According to evGW0, SrCaO2 (R-3m) has a theoretical band gap of 6.2 eV.
At the HSE06 hybrid DFT level, cubic AuAl$_5$S$_8$ (F$\bar{4}$3m) shows a theoretical band gap of 2.1 eV.
According to HSE06 hybrid DFT, rhombohedral CsBaBr$_3$ (R3c) has a theoretical band gap of 5.6 eV.
According to DD-r2SCANH with spin-orbit coupling, monoclinic Cu$_2$GeI$_4$ (P2/m) has a theoretical band gap of 2.8 eV.
At the r2SCAN+rVV10 level, monoclinic silver metatitanate (C2/m) shows a theoretical band gap of 1.3 eV.
At the DFT-LDA level, tetragonal Zr$_3$Co$_2$RuSb$_3$ (I$\bar{4}$m2) shows a theoretical band gap of 0.0 eV.
At the HSE06 hybrid DFT level, trigonal LaPdSbO$_6$ (P312) shows a theoretical band gap of 3.6 eV.
According to DFT (PBEsol), tetragonal ZrCuSn$_2$ (P4/nmm) has a theoretical band gap of 0.0 eV.
According to an optimally tuned hybrid with spin-orbit coupling, rhombohedral TlTaF$_6$ (R$\bar{3}$) has a theoretical band gap of 8.5 eV.
According to r2SCAN meta-GGA, hexagonal Na$_6$ZnS$_4$ (P6$_3$mc) has a theoretical band gap of 2.8 eV. Experimentally, Na6ZnS4 (P63mc) has a band gap of 3.47 eV (diffuse reflectance).
At the r2SCAN meta-GGA level, tetragonal rubidium monouranate (I4/mmm) shows a theoretical band gap of 2.2 eV.
At the HSE06 hybrid DFT level, monoclinic In$_3$BrCl$_2$ (Cm) shows a theoretical band gap of 2.2 eV.
At the DD-r2SCANH with spin-orbit coupling level, monoclinic LaCuSe$_2$ (P2$_1$/c) shows a theoretical band gap of 1.8 eV.
According to HSE06+D3, rhombohedral boron nitride has a theoretical band gap of 5.5 eV. In the lab, it shows an optical gap of 5.95 eV (3-layer polytype, 8 K, micro-photoluminescence).
According to r2SCAN meta-GGA, CsLi2H3 (Cmcm) has a theoretical band gap of 4.0 eV.
At the TASK level, orthorhombic LiAlSiO$_4$ (Imma) shows a theoretical band gap of 8.0 eV.